Simulation summary

According to r2SCAN, Ni3Sn2 in Pnma has a volume of 14.8 Å³/atom.
According to r2SCAN, ruarsite (RuAsS) in P21/c has a formation energy of -0.60 eV/atom.
At the r2SCAN level, orthorhombic Sc3NbP2 in Pmc21, No. 26 shows a formation energy of -1.10 eV/atom.
According to r2SCAN+U, iron(II) orthosilicate spinel (remark: without LO-TO splitting) has a highest zone-center phonon of 838 cm-1. In the lab, Fe2SiO4 (Pnma) shows a highest zone-centre phonon of 947 cm⁻¹ (293 K, polarized Raman spectroscopy).
According to r2SCAN+U+rVV10, honeycomb layered Na3Co2SbO6 (remark: the magnetic order is undecided) has a largest atomic moment of 2.62 μB, a magnetisation of 0.53 T and a lead of parallel spins over the best other order of 0.0 meV per magnetic atom. As measured, it has an ordered moment of 1.79 μB (for Co, 1.5 K, neutron powder diffraction).
At the HSE06 level, MgHfO3 in R-3 shows a computed least direct gap of 6.78 eV and a computed band gap with spin-orbit coupling of 6.74 eV.
At the r2SCAN+rVV10 level, orthorhombic Ca3In4Sn in Cmcm, No. 63 shows a formation energy of -0.59 eV/atom.
According to r2SCAN, the (11-24) facet of hexagonal TmTaB4 in P6/mmm, No. 191 has a surface energy of 2.76 J/m2.